{"compound": "trigonal rubidium silver hafnium fluoride (RbAgHfF₆)", "space_group": "P312, No. 149", "method": "DFT-PBEsol", "formation energy [eV per atom]": -2.94}
{"compound": "tetragonal intermetallic HgHfPd", "space_group": "P4/nmm, No. 129", "method": "DFT-HSE06", "softest optical mode frequency at q = 0 (negative if unstable) [cm^-1]": 54.64}
{"compound": "RuGe", "space_group": "P6/mmm", "experimental value": "RuGe (B20 cubic, P213): band gap = 0.15 eV (ceramic, electrical resistivity)", "method": "HISS", "computed energy band gap [eV]": 0.00}
{"compound": "monoclinic cadmium zirconium oxide (Cd₂Zr₃O₈)", "space_group": "C2/m, No. 12", "system": "-2.4% uniaxial strain along [001]", "method": "DFT-PBEsol", "E(ε) − E(0) [meV per atom]": 4.390, "stress along the uniaxial loading direction (positive for tension) [GPa]": -3.897}
{"compound": "cubic intermetallic LaScZn₂", "space_group": "Fm3̄m, No. 225", "method": "DFT-HSE06", "remark": "doubtful: it includes the strain energy of another functional's geometry", "formation energy [eV per atom]": -0.31}
{"compound": "trigonal intermetallic PdAuCuSn₂", "space_group": "P3m1, No. 156", "method": "BLYP", "electronic DOS in a window of about ±0.2 eV centered on the Fermi energy [states/eV per atom]": 0.367}
{"compound": "cubic intermetallic CoNi₇", "space_group": "Fm3̄m, No. 225", "method": "DFT-HSE06", "remark": "doubtful; without LO-TO splitting", "highest phonon wavenumber at q = 0 (without LO–TO splitting) [cm^-1]": 317}
{"compound": "rhombohedral scandium cadmium aluminum oxide (ScCd₃AlO₆)", "space_group": "R3m, No. 160", "system": "on the lattice of ScZn3AlO6", "method": "GW (G0W0@PBEsol)", "computed energy band gap [eV]": 2.39}
{"compound": "orthorhombic SrSnO₃ (strontium tin oxide)", "space_group": "Imma, No. 74", "system": "+4.5% shear strain between [001] and [100]", "experimental value": "unstrained SrSnO3 (perovskite, Pnma): optical gap = 4.06 eV", "method": "LC-ωPBE", "computed energy band gap [eV]": 9.04}
{"compound": "rhombohedral yttrium thallium sulfide (YTlS₂)", "space_group": "R3̄m, No. 166", "system": "on the lattice of YTlSe2", "method": "DFT-r2SCAN", "average nearest-neighbor distance [Å]": 2.965, "S-site bond length averaged over the 3 nearest neighbours [Å]": 2.819}
{"compound": "tetragonal MgSe (magnesium selenide)", "space_group": "P4₂/mnm, No. 136", "system": "at 3 GPa", "method": "DFT-HSE06", "average volume per atom [Å^3/atom]": 25.7}
{"compound": "trigonal ordered InP₀.₅As₀.₂₅Sb₀.₂₅", "space_group": "P3m1, No. 156", "system": "-3% biaxial strain in the (0001) plane", "method": "DFT-PBEsol", "average volume per atom [Å^3/atom]": 27.1}
{"compound": "hexagonal titanium rhodium platinum germanide (Ti₂RhPtGe₂)", "space_group": "P6̄m2, No. 187", "method": "DFT-HSE06", "C33 [GPa]": 229.5, "C44 [GPa]": 32.77, "ν_VRH": 0.362, "polycrystalline longitudinal elastic wave velocity vl [km s⁻¹]": 5.135, "speed of sound (shear waves, polycrystal) [km s⁻¹]": 2.388, "Debye temperature (elastic) [K]": 325.8}
{"compound": "monoclinic ordered Zn₀.₅Cd₀.₅P₂", "space_group": "Pc, No. 7", "method": "DFT-r2SCAN", "static dielectric constant": 10.4}
{"compound": "monoclinic intermetallic Zr₄Ti₂AgIn", "space_group": "Pm, No. 6", "method": "DFT-r2SCAN", "electronic DOS in a window of about ±0.4 eV centered on the Fermi energy [states/eV per atom]": 1.007, "max. Γ phonon freq. (computed cell) [cm^-1]": 271.6, "mixing energy relative to Zr₆AgIn and Ti₆AgIn in the Pm3̄ structure [meV per atom]": 30.10}
{"compound": "orthorhombic Ag₂S (silver(I) sulfide)", "space_group": "Cmcm, No. 63", "experimental value": "Ag2S (P21/c): band gap = 1.03 eV", "method": "DFT-HSE06", "remark": "doubtful: it relaxed to a cell whose proportions differ from the given one's by over 8%", "computed energy band gap [eV]": 1.90}